First-principles data

At the r2SCAN level, an Ag-on-Ru substitution (site 2 of 3) in V2Mn3Ru3 intermetallic in R3m (1 out of 12) (remark: doubtful) shows a mean density of states in a window of roughly ±0.4 eV centred on EF of 0.713 states/eV per atom, a spin polarization near the Fermi level of 21.44 %, a cell spin magnetic moment of 27.89 Bohr magnetons and a largest on-site spin moment of 3.830 Bohr magnetons. At the PBEsol level, a Be-on-Si substitution (site 1 of 2) in orthorhombic FeSi2 (6.25% Be doping) (remark: doubtful: the moment doesn't fit the electron count, so bands are partly filled on this k-mesh) shows a cell spin magnetic moment of 1.671 Bohr magnetons and a largest on-site spin moment of 0.357 Bohr magnetons. According to r2SCAN+SOC, S substituting for Se (next to 1 Mg and 3 Sc) in MgYSc4Se8 in R3m (1 in 16) (remark: doubtful: it includes the strain energy of another functional's geometry) has a substitutional energy of -0.3 eV. At the r2SCAN+SOC level, a neutral C interstitial in ZrCu4Al8 in Immm (26-atom cell, from the pure elements) (remark: doubtful: it includes the strain energy of another functional's geometry) shows a formation energy E_f of 0.8 eV. According to LDA, a 2D sheet of As2O3 in C2 (1-layer slab) has a hole conductivity effective mass (directional harmonic mean) of 1.171 m_e. At the r2SCAN level, an Al-on-Pt substitution in platinum telluride (PtTe) in R-3m (1 out of 14) shows a mean density of states in a window of roughly ±0.4 eV centred on EF of 0.459 states/eV per atom. According to PBEsol, a neutral Al vacancy defect (next to 8 Al and 4 Ti) in TiAgAl2 intermetallic in P4mm (32-site supercell) has a mean density of states in a window of roughly ±0.4 eV centred on EF of 0.624 states/eV per atom. At the PBEsol level, a Pd-on-Si substitution in Ti3SiO8 in P2/m (1 out of 4) shows a substitutional energy of 6.5 eV. At the HSE06 level, a (100) slab of potassium thallium sulfide (KTlS) in P21/m (slab thickness = 22.2 Å) shows a specific surface energy of 0.2 J/m^2. At the HSE06 level, a (311) slab of fcc Ir in Fm-3m (slab thickness = 10.4 Å) shows a WF of 5.3 eV. Experiment gives Ir (Fm-3m) a work function of 5.3 eV (clean surface in vacuum). At the r2SCAN level, a (11-20) slab of PbMgSSe in P-6m2 (slab thickness = 8.0 Å) shows an ionisation energy of 5.4 eV. At the PBEsol level, Y2ScIn2 intermetallic in P4/mbm shows a mean density of states in a window of roughly ±0.2 eV centred on EF of 0.966 states/eV per atom. According to SevenNet-0 (machine-learned potential), La3RhNi2Sn3 intermetallic in P-62m has a formation energy from the elements of -0.7 eV per atom. According to WC, a (10-10) slab of ReB2-type RuB2 (slab thickness = 7.5 Å) (remark: doubtful: it includes the strain energy of another functional's geometry) has a specific surface energy of 2.7 J/m^2. At the r2SCAN level, a neutral native Ga interstitial in indium gallium nitride (In3GaN4) in Cm (32-site supercell) shows a maximum displacement of a host atom from its unrelaxed position of 0.633 Å. According to vdW-DF2, lithium scandium ruthenium oxide (LiSc2RuO6) in P21/c (remark: not the ground state) has a largest on-site spin moment of 1.942 Bohr magnetons. At the PET-OMAD-S (machine-learned potential) level, Ga2Tl2S3Se in Pm shows a mean atomic volume of 23 Å^3/atom. According to HSE06, a (010) slab of indium aluminum phosphide (In3Al2P5) in C2/m (slab thickness = 3.7 Å) has a computed smallest valence-to-conduction band gap at the same k-point of 0.721 eV. In the lab, In3Al2P5 (alloy, P63mc) shows a band gap of 2.23 eV (nanostructure, 300 K, photoluminescence). At the optB86b-vdW level, a sheet of La2PbI2 in P-3m1 (1 layer) shows an electron affinity of 4.2 eV. At the r2SCAN+D3(BJ) level, molybdenum nitride (MoN) in P3m1 shows a mean density of states in a window of roughly ±0.4 eV centred on EF of 0.543 states/eV per atom. According to BEEF-vdW, a neutral P vacancy defect (site 2 of 2) in Ta5As2P3 in P-6m2 (30-atom supercell, referenced to the pure elements) (remark: doubtful: it includes the strain energy of another functional's geometry) has a formation energy E_f of 4.4 eV. At the HISS level, a vanadium-on-Ta substitution in TaZrS2Te2 in P3m1 (1 out of 4) shows a cell spin magnetic moment of 3.199 Bohr magnetons and a largest on-site spin moment of 2.522 Bohr magnetons. At the PBEsol level, tungsten molybdenum carbide (WMoC) in Pca21 shows a formation energy from the elements of -0.2 eV per atom. According to PET-MAD-S 1.6 (machine-learned potential), a neutral B interstitial in ScRhZn4 in F-43m (24-atom cell, from the pure elements) (remark: doubtful) has a formation energy E_f of 2.1 eV. At the r2SCAN+D4 level, a Se-on-F substitution in Cs3SO4F in P-43m (1 out of 4) shows a cell spin magnetic moment of 1 Bohr magnetons. At the optB88-vdW level, a (100) slab of SrCo2Ga2 intermetallic in P4/nmm (slab thickness = 10.4 Å) (remark: doubtful: it includes the strain energy of another functional's geometry) shows a specific surface energy of 1.3 J/m^2. At the HSE06 level, a (110)-cut slab of TaMn intermetallic (thickness ≈ 13 Å) shows a mean density of states in a window of roughly ±0.2 eV centred on EF of 0.366 states/eV per atom. According to HSE12, a (100)-cut slab of Co2PtNi3Al6 intermetallic (~12 Å thick ({102} of the parent tetragonal lattice)) has a computed electronic band gap of 0.0 eV. According to PBEsol, CeNbO4 in C2/c has a magnetization M of 0.2 μB per atom. According to PBEsol, Li4Sr4BiSb3 in I4mm has a B0 of 35 GPa. At the optPBE-vdW level, ThCs2H2S4 in P-1 (remark: doubtful: it includes the strain energy of another functional's geometry) shows a formation energy from the elements of -1.4 eV per atom. According to HSE06, a (100) slab of AgIBr2 in C2/m (slab thickness = 7.4 Å) has an electron affinity of 4.6 eV.